First-principles data

Task: estimate the PET-OMat-S (machine-learned potential) result for Cs3TeH (space group Pm-3m).
Answer: average volume per atom 42.5 Å^3/atom

Q: What does revPBE give for a 2D sheet of 2H-WTe₂ (space group P6₃/mmc) (1 layer thick)?
A: The harmonic mean of the directional hole effective masses is 0.414 m₀.

Q: What does DFT (PBE) give for neutral antisite Ti on the Mn sublattice in MgMnTi₂O₆ (space group R3) (40 atoms/cell)?
A: The mean outward relaxation of the nearest neighbours around the defect is -0.089 Å and the maximum host-atom displacement Δr_max is 0.112 Å.

Q: What does DFT (PBE) give for an Ag dopant on a Pb site (site 2 of 2) in Pb₂SnS₃ (space group P2₁/m) (1 of 8 replaced)?
A: The lattice parameter a is 7.210 Å, the b-axis length is 4.155 Å, the c lattice constant is 10.23 Å, the average of the 6 shortest interatomic distances from the doping site is 2.894 Å and the per-atom volume change ΔV/V_0 is -3.417 %.

Task: estimate the DFT-LDA result for CoGa₂O₄ (space group I4₁/amd).
Answer: calculated occupied-unoccupied gap 0.259 eV

Q: What does r2SCAN meta-GGA give for Sr₃ZrTi₂O₉ (space group Cmmm)?
A: The enthalpy of formation is -3.52 eV per atom.

Q: What does PET-MAD-S 1.6+D3(BJ) (machine-learned potential) give for BiSb3Se3Te3 (space group Pm)?
A: The Voigt–Reuss–Hill shear modulus is 17.84 GPa and the modulus of elasticity (Hill average) is 44.61 GPa.

Task: estimate the PW91 result for O3-KCrS₂ (remark: doubtful: it includes the strain energy of another functional's geometry).
Answer: enthalpy of formation -0.99 eV per atom

Q: What does DFT (PBEsol) give for GdC2 (space group I4/mmm) (remark: not the ground state)?
A: The lattice parameter a is 3.670 Å, the c lattice constant is 6.219 Å, the density is 7.188 g cm⁻³, the average nearest-neighbor distance ⟨d_NN⟩ is 1.687 Å and the shortest nearest-neighbor distance is 1.301 Å.
In the lab, it shows a = 3.718, c = 6.275 Å (diffraction) and a density of 6.939 g/cm³ (X-ray).

Task: estimate the SevenNet-l3i5 (machine-learned potential) result for FeB-type YNi(010) (space group Pnma) (thickness t = 10.3 Å).
Answer: specific surface energy 0.95 J/m^2

Task: estimate the rev-vdW-DF2 result for BaZrO₃ (space group Cmmm) ((110) biaxial strain, ε_∥ = +1.2%).
Answer: calculated widest band gap in the vicinity of the Fermi level 3.001 eV and calculated occupied-unoccupied gap 3.001 eV
Measurements on unstrained BaZrO3 (cubic perovskite, Pm-3m) find a band gap of 4.76 eV (UV-visible transmittance).

Q: What does HSEsol give for Sb2SeTe2 (space group P1)?
A: The calculated widest band gap in the vicinity of the Fermi level is 0.414 eV and the calculated occupied-unoccupied gap is 0.414 eV.
As measured, Sb2SeTe2 (alloy, R-3m) has a band gap of 0.38 eV (4.2 K, infrared transmission).

Q: What does PBE+D3(BJ) give for a 2D sheet of BiSbSe₂Te (space group R3m) (1 layer thick)?
A: The electron effective mass is 0.10 m₀.

Task: estimate the LAK result for LuAlO₃ (space group R32).
Answer: calculated widest band gap in the vicinity of the Fermi level 5.134 eV and calculated occupied-unoccupied gap 5.134 eV

Task: estimate the rev-vdW-DF2 result for WZrSb₂Cl₂ (space group P6̄m2).
Answer: lattice parameter a 3.298 Å and c lattice constant 14.49 Å

Q: What does DFT (PBE) give for Ag₂Cu₃Cl₄Br(112̄0) (space group R3m) (thickness t = 3.9 Å)?
A: The average nearest-neighbor distance ⟨d_NN⟩ is 2.336 Å, the slab thickness between the outermost nuclei is 2.951 Å and the shortest nearest-neighbor distance is 2.234 Å.